Calculations on C$_{10}$H$_{10}$Cl$_4$N$_2$Pt (#12) with DFT (LDA) yield a calculated minimum vertical band gap of 0.713 eV. Calculations on HgZnSSe (#156) (-3% biaxial strain in the (10-10) plane) with M11 yield a calculated minimum vertical band gap of 5.573 eV. With DFT-PBEsol, we obtain for Al$_3$In$_2$AsP$_4$ (#160) a calculated minimum vertical band gap of 1.077 eV. With vdW-DF3-opt2, we obtain for C$_{18}$H$_{10}$Cl$_2$Sb$_2$ (#14) a calculated minimum vertical band gap of 2.664 eV. With DD-RSH-CAM, we obtain for C$_{13}$H$_6$F$_4$O$_4$S (#19) a calculated minimum vertical band gap of 5.496 eV. With hybrid DFT (HSE06), we obtain for CdGe$_2$Br$_6$ (#12) (on the lattice of PbGe2Br6) a calculated minimum vertical band gap of 3.481 eV, a hole effective mass (harmonic mean over directions) of 1.167 m_0 and a median of the energy distribution of optical transitions of 6.117 eV. With r2SCAN+D3(BJ), we obtain for ZnAs$_2$Te (#160) (-0.5% biaxial strain in the (0001) plane) a calculated minimum vertical band gap of 0.742 eV. With evGW0@PBEsol, we obtain for GaBr$_2$ (gallium dibromide) (#12) (at 3 GPa) a calculated minimum vertical band gap of 4.268 eV and a median of the energy distribution of optical transitions of 8.701 eV. With rVV10, we obtain for C14H14B2N2O12Pt (P-1) (at 3 GPa) a calculated minimum vertical band gap of 1.258 eV. With hybrid DFT (HSE06), we obtain for NbKN$_2$ (#227) a calculated minimum vertical band gap of 2.445 eV. With DFT (r2SCAN), we obtain for VTaP$_2$O$_{10}$ (#99) (at 4 GPa) a calculated minimum vertical band gap of 1.924 eV. Calculations on ZrS$_3$ (zirconium trisulfide) (#63) (+1% uniaxial strain along [001]) with HSE06+D3 yield a calculated minimum vertical band gap of 1.940 eV, a hole effective mass (harmonic mean over directions) of 0.962 m_0, an energy difference ΔE with respect to the unstrained lattice of 0.893 meV/atom and a uniaxial stress σ (positive in tension) of 1.397 GPa. In the lab, unstrained ZrS3 (P21/m) shows a hole mass of 0.49 m_e (along a, nano-ARPES). In the lab, unstrained ZrS3 (ZrSe3 type, P21/m) shows a smallest direct gap of 2.57 eV (single crystal, E perpendicular to b, optical absorption). With HSE12, we obtain for Sn$_2$LiCl$_5$ (#1) a calculated minimum vertical band gap of 3.804 eV. Calculations on LiBiO2 (P21/m) with HSE06+D3 yield a calculated minimum vertical band gap of 3.475 eV. With LDA+SOC, we obtain for Ga$_3$AlAu$_4$Zr$_4$ (#215) a calculated minimum vertical band gap of 0.452 eV. With HSE06+D3(BJ), we obtain for SnAg$_2$Cl$_6$ (#148) (-3% biaxial strain in the (0001) plane) a calculated minimum vertical band gap of 3.274 eV.